Computed values

CaCdGa3 in I-4m2
functional: DFT-r2SCAN
volume: 20.9 A^3/atom

ordered TaW0.25Mo0.75 in Fmmm
functional: EAM (force field)
volume: 16.7 A^3/atom

Fe5BGe2 in I4/mcm, +3% (100) biaxial strain
functional: PET-OMat-S (machine-learned potential)
volume: 11.8 A^3/atom

MgS in P63mc
functional: DFT-PBEsol
volume: 22.5 A^3/atom
experiment: MgS (Fm-3m): volume = 17.61 Å³/atom (diffraction)

ordered Sr1.5Ca1.5Zn in P2/m
functional: PET-OMat-S (machine-learned potential)
volume: 37.5 A^3/atom

Mg5ZnS4Te2 in P3m1
functional: DFT-PBEsol
volume: 25.2 A^3/atom

rock salt ZrN
functional: DFT-HSE06
volume: 11.9 A^3/atom
experiment: volume = 11.99 Å³/atom (diffraction)

BaTi2AlO6 in Cm, +1% uniaxial strain along [001]
functional: DFT-PBEsol
volume: 11.1 A^3/atom

Mg3Nb6O11 in P-3m1, -0.75% biaxial strain in the (0001) plane
functional: DFT-PBEsol
volume: 11.6 A^3/atom
experiment: unstrained Mg3Nb6O11 (P-3m1): volume = 11.80 Å³/atom (diffraction)

SbS in P-3m1, +0.5% (0001) biaxial strain
functional: r²SCAN+D3(BJ)
volume: 25.7 A^3/atom

Ti2Pt2InSb in I-42d, -1.2% (001) biaxial strain
functional: MACE-MPA-0 (machine-learned potential)
volume: 19.9 A^3/atom

TiCoNi2 in P4/mmm, +1% (001) biaxial strain
functional: DFT-PBEsol
volume: 11.3 A^3/atom